First-principles data

compound & space group & system & experimental value & theory & remark & result \\
\hline
orthorhombic HfNbWAl$_9$ & Fmm2, no. 42 & - & - & PET-OMAD-S (machine-learned potential) & - & modulus of rigidity (Hill average) 74.74 GPa; Young's modulus (Voigt–Reuss–Hill average) 185.8 GPa; Hill-averaged Poisson ratio 0.243; aggregate compressional wave velocity V$_P$ 5.982 km s⁻¹; polycrystalline transverse sound velocity 3.485 km s⁻¹; Debye temperature Θ$_D$ from the average sound velocity 459.7 K \\
tetragonal scandium monosilicate (Sc$_2$SiO$_5$) & I4$_1$/amd, no. 141 & - & Sc2SiO5 (C2/c): thermal conductivity 2.41 W/(m K) (polycrystal, 295 K, hot disk); Sc2SiO5 (monoclinic C2/c): thermal conductivity 7.5 W/(m K) (single crystal, 303 K, undoped) & GGA-PBEsol & - & lowest zone-centre optic mode frequency (negative when imaginary) 105.8 cm^-1; direction-averaged optical dielectric constant 3.789; Tr(κ$_L$)/3 at 300 K 8.522 W m-1 K-1; basal-plane (⊥ c) lattice thermal conductivity at T = 300 K 10.43 W m-1 K-1; κ$_{ph}$ ∥ c at 300 K 4.701 W m-1 K-1; lattice thermal conductivity (κ$_{xx}$ + κ$_{yy}$ + κ$_{zz}$)/3 at 300 K with one isotope per element 8.530 W m-1 K-1 \\
tetragonal TiNbGa$_2$As$_2$ & P4mm, no. 99 & - & - & r²SCAN & - & volume per atom 16.9 Å3/atom \\
hexagonal copper(II) sulphide (CuS) & P6$_3$mc, no. 186 & -2.4% equibiaxial strain in (0001) & - & OFR2 & - & density of states within about 0.4 eV of the Fermi energy 0.758 states/eV per atom \\
monoclinic CsRbIn$_2$Cl$_6$ & Cm, no. 8 & - & - & r²SCAN & doubtful & hole effective mass (harmonic mean over directions) 2.129 m₀ \\
SrPtTeO6 & P312 & -4.5% biaxial strain in the (0001) plane, other dimensions held & - & GGA-PBEsol & without LO-TO splitting & highest optical phonon frequency at Γ 707 cm^-1 \\
ZrSi2CGe2 & Imm2 & - & - & AM05 & - & calculated E$_g$ 0.00 eV \\
tetragonal CaLaIr & I4mm, no. 107 & - & - & GGA-PBEsol & - & C$_{44}$ 13.57 GPa; polarization-averaged intraband plasma energy 2.833 eV; in-plane Drude plasma frequency 3.259 eV; Drude plasma energy ħω_p along the c axis 1.684 eV; ρ$_{0λ}$ averaged over transport directions 26.49 10⁻¹⁶ Ω m²; resistivity–mean free path product in the basal plane 20.53 10⁻¹⁶ Ω m² \\
trigonal In$_3$AlAs$_2$Sb$_2$ & P3m1, no. 156 & uniaxial strain ε = +1% along [0001] & - & GAM & without LO-TO splitting & highest optical phonon frequency at Γ 304 cm^-1 \\
rhombohedral BSeF & R3m, no. 160 & - & - & LDA & - & lowest zone-centre optic mode frequency (negative when imaginary) 200.4 cm^-1 \\
orthorhombic Fr$_2$Rb$_6$Te$_3$Se & Fmm2, no. 42 & - & - & r²SCAN & - & hole effective mass (harmonic mean over directions) 1.900 m₀; highest zone-center phonon frequency of the computed cell 94.61 cm^-1; mixing energy relative to FrRb$_3$Te$_2$ and FrRb$_3$Se$_2$ in the P$\bar{4}$m2 structure 4.251 meV atom⁻¹ \\
tetragonal AlZrZn$_2$ & P4/mmm, no. 123 & - & - & r²SCAN+SOC & - & volume per atom 16.5 Å3/atom \\
tetragonal MgVGe & P4/nmm, no. 129 & under an applied pressure of 2 GPa & - & r²SCAN & - & density of states within about 0.2 eV of the Fermi energy 0.517 states/eV per atom \\
akimotoite (magnesium metasilicate) & - & uniaxial strain ε = -1.5% along [1$\bar{1}$00] & unstrained MgSiO3 (enstatite, Pbca): band gap 8.8 eV (300 K, normal-incidence specular reflectance) & M06 & - & calculated E$_g$ (direct) 9.402 eV \\
Pd4AuSn & C2/m & +0.75% uniaxial strain along [001] & - & HSE & without LO-TO splitting & highest optical phonon frequency at Γ 198 cm^-1 \\
cubic FePdRhGe & F$\bar{4}$3m, no. 216 & - & - & PBEsol+SOC & - & magnetic moment 0.81 μB/atom \\
tetragonal Ba$_2$Ag$_2$SeTeCl$_2$ & P4mm, no. 99 & - & - & HSE & - & calculated E$_g$ (direct) 2.341 eV \\
D03 Ta3W & Fm-3m & - & - & PET-OMat-S (machine-learned potential) & - & volume per atom 17.6 Å3/atom \\
Cd2SeTe & P-4m2 & - & - & GGA-PBEsol & - & volume per atom 31.2 Å3/atom \\
AgInSeS & Pm & - & - & PET-OMat-S (machine-learned potential) & - & modulus of rigidity (Hill average) 12.14 GPa; Young's modulus (Voigt–Reuss–Hill average) 33.15 GPa; highest zone-center phonon frequency of the computed cell 319.6 cm^-1; mixing energy relative to AgInS$_2$ and AgInSe$_2$ in the Pmn21 structure 3.392 meV atom⁻¹; Hill-averaged Poisson ratio 0.365; aggregate compressional wave velocity V$_P$ 3.361 km s⁻¹ \\
MoPd3 & P63/mmc & - & - & rMS-RPBEl & - & density of states within about 0.2 eV of the Fermi energy 0.823 states/eV per atom \\
monoclinic Ag$_2$CuGaF$_6$ & C2/m, no. 12 & - & - & PET-MAD-S 1.6 (machine-learned potential) & - & formation enthalpy -1.89 eV per atom \\
chalcopyrite copper aluminium disulphide & I$\bar{4}$2d, no. 122 & under an applied pressure of 4 GPa & CuAlS2 (I-42d) at ambient pressure: volume 18.57 Å³/atom (diffraction) & PET-MAD-S 1.6 (machine-learned potential) & - & volume per atom 17.6 Å3/atom \\
orthorhombic Cu$_2$SiS$_3$ & Cmc2$_1$, no. 36 & -3% equibiaxial strain in (001) & - & SevenNet-l3i5 (machine-learned potential) & - & volume per atom 17.1 Å3/atom \\